Calculations on Sn<sub>2</sub>AlMgBa (I-4m2) (+0.75% shear deformation between [001] and [100]) with hybrid DFT (HSE06) yield a density of states within about 0.2 eV of the Fermi energy of 0.387 states/eV per atom, a ΔE vs. the undeformed cell of 0.095 meV per atom and a shear stress τ of 0.142 GPa. With hybrid DFT (HSE06), we obtain for Mg2ZnP2 (P3m1) (remark: doubtful: it includes the strain energy of another functional's geometry) a formation energy of -0.60 eV/atom. Calculations on PdNiTi<sub>4</sub> (Cmmm) with hybrid DFT (HSE06) yield a density of states within about 0.2 eV of the Fermi energy of 0.508 states/eV per atom, a G<sub>VRH</sub> of 68.56 GPa, a Young's modulus (Voigt–Reuss–Hill average) of 179.4 GPa, a VRH Poisson's ratio of 0.308, an aggregate compressional wave velocity V<sub>P</sub> of 6.167 km s⁻¹ and an isotropic aggregate V<sub>S</sub> of 3.247 km s⁻¹. With DFT (PBEsol), we obtain for PtSrO<sub>3</sub> (Imma) ((100) biaxial strain, ε = +1%) (remark: without LO-TO splitting) a highest phonon wavenumber at q = 0 (without LO–TO splitting) of 609 cm^-1. Calculations on InZnMg<sub>2</sub> (Cmmm) with hybrid DFT (HSE06) yield a calculated energy band gap of 0.00 eV. Calculations on B<sub>2</sub>NP (P3m1) (external pressure of 16 GPa) with SCAN yield an atomic volume of 8.2 A^3/atom. With r²SCANh, we obtain for tetragonal yttrium oxyfluoride a calculated energy band gap of 6.40 eV. When YOF (R-3m) is measured, the band gap is 7.2 eV (powder). Calculations on hcp iron (P6<sub>3</sub>/mmc) ((11-20) biaxial strain, ε = -1.5%) with PET-OMat-S (machine-learned potential) yield an atomic volume of 10.0 A^3/atom. In the lab, unstrained Fe (Im-3m) shows a volume of 11.77 Å³/atom (300 K, diffraction). With vdW-DF2, we obtain for Sr4Ag (Pm-3m) an atomic volume of 50.9 A^3/atom. With optB88-vdW, we obtain for wurtzite cadmium sulfide (P6<sub>3</sub>mc) (under uniaxial strain of +2% in the [0001] direction) an atomic volume of 26.0 A^3/atom. Measurements on unstrained CdS (P63mc) find a volume of 25.12 Å³/atom (diffraction). With DFT (PBEsol), we obtain for InSrGeH (P3m1) (remark: without LO-TO splitting) a highest phonon wavenumber at q = 0 (without LO–TO splitting) of 1039 cm^-1. Calculations on Hf<sub>2</sub>ZrCN<sub>2</sub> (Imm2) with DFT (r2SCAN) yield a formation energy of -1.70 eV/atom. With hybrid DFT (HSE06), we obtain for GeZr3C3Sn (Amm2) an atomic volume of 18.8 A^3/atom. Calculations on Al<sub>4</sub>PAs<sub>3</sub> (P-4m2) with hybrid DFT (HSE06) yield a calculated lowest direct band-gap energy E<sub>dir</sub> of 2.105 eV. With DFT (PBEsol), we obtain for Al<sub>2</sub>InN<sub>3</sub> (P3m1) (remark: without LO-TO splitting) a highest phonon wavenumber at q = 0 (without LO–TO splitting) of 817 cm^-1. Calculations on GaAlZn<sub>3</sub>CdNa<sub>2</sub>Se<sub>8</sub> (P1) with AM05 (remark: doubtful: it includes the strain energy of another functional's geometry) yield a formation energy of -0.75 eV/atom. Calculations on CaSrNI (P6<sub>3</sub>mc) with DFT (LDA) yield an orientationally averaged effective hole mass (harmonic average) of 5.293 m_e. Calculations on HfZrTa2N2 (Imma) with HSEsol yield an atomic volume of 14.0 A^3/atom. With optB88-vdW, we obtain for Mg2SeTe (R-3m) (-0.5% uniaxial strain along [1-100]) an atomic volume of 24.0 A^3/atom. Calculations on Ti2SnC (R3m) with DFT (r2SCAN) yield a softest optical mode frequency at q = 0 (negative if unstable) of 98.29 cm^-1. With DFT (LDA), we obtain for Pb2SnBr6 (R-3m) a compression modulus of 19 GPa. Calculations on Y<sub>2</sub>C<sub>3</sub>N<sub>6</sub> (C2/m) ((001) biaxial strain, ε = -1.5%) with PET-OMAD-S (machine-learned potential) yield a ΔE vs. the undeformed cell of 2.840 meV per atom and an average in-plane stress (σ<sub>xx</sub> + σ<sub>yy</sub>)/2 (tensile > 0) of -2.495 GPa. Calculations on fcc palladium (under uniaxial strain of +0.8% in the [111] direction) with rSCAN yield a density of states within about 0.2 eV of the Fermi energy of 2.165 states/eV per atom, an avg. Fermi velocity v<sub>F</sub> of 2.920 10⁵ m/s, a Drude plasma energy ħω_p averaged over directions of 7.319 eV, a basal-plane Drude plasma energy ħω_p of 7.389 eV, a ħω_p,c of 7.179 eV and a mean ρ<sub>0</sub> × λ over crystal directions of 4.449 10⁻¹⁶ Ω m². Measurements on unstrained Pd (Fm-3m) find a plasma energy of 5.5 eV, a plasma energy of 5.46 eV (Drude fit by eye to infrared optical constants) and a plasma energy of 5.67 eV (from infrared Drude fit, optical). Calculations on LiCsTeCl<sub>6</sub> (P312) (external pressure of 8 GPa) with r²SCAN+D4 yield an atomic volume of 24.4 A^3/atom.